Calculated properties

Within r2SCAN+rVV10, NbMoS₄ (space group #164) is found to have a V/N of 18.8 Å^3/atom.
Y₃Sc₂InN₆ (space group #25) was studied in MACE-MPA-0 (machine-learned potential), where its V/N equals 13.4 Å^3/atom.
WMoPd4 (space group P4/mmm) was studied in DFT-PBEsol, where its V/N equals 14.7 Å^3/atom.
Within PBEsol+D3(BJ), CsSrBi (space group #129) is found to have a V/N of 44.9 Å^3/atom.
Within PET-OMat-S (machine-learned potential), Cu₂Al₉ (space group #14) is found to have a V/N of 16.0 Å^3/atom.
Ga4Sb3As7 (space group R3) was studied in MACE-MPA-0 (machine-learned potential), where its V/N equals 27.4 Å^3/atom.
HgCd₃Se₂Te₂ (space group #160) (-2% biaxial strain in the (10-10) plane) was studied in DFT-HSE06, where its V/N equals 31.5 Å^3/atom.
Mg3ZnIn2P2N8 (space group P1) was studied in DFT-r2SCAN, where its V/N equals 11.8 Å^3/atom.
AlRuNi₂C (space group #123) was studied in DFT-PBEsol, where its V/N equals 11.1 Å^3/atom.
Sc₄SbS₂ (space group #63) (-1.5% biaxial strain in the (001) plane) was studied in DFT-PBEsol, where its V/N equals 19.4 Å^3/atom.
Sr₃PbSn₂O₉ (space group #164) (at 16 GPa) was studied in DFT-HSE06, where its V/N equals 12.8 Å^3/atom.
As measured, K2UO4 (I4/mmm) has a volume of 17.62 Å³/atom (diffraction). Within DFT-HSE06, potassium uranate (K₂UO₄) (space group #139) is found to have a V/N of 17.8 Å^3/atom.
Within MACE-MPA-0 (machine-learned potential), Ca₆MoW₃O₁₈ (space group #146) is found to have a V/N of 14.7 Å^3/atom.
In the lab, GaS (P63/mmc) shows a volume of 21.57 Å³/atom (diffraction). gallium(II) sulfide (GaS) (space group #164) was studied in rev-vdW-DF2, where its V/N equals 21.8 Å^3/atom.
Within DFT-HSE06, Au2GaPb2 (space group Cmc21) is found to have a V/N of 25.8 Å^3/atom.
CdClI (space group #11) (+2.4% uniaxial strain along [001]) was studied in HSE06+D3, where its V/N equals 32.9 Å^3/atom.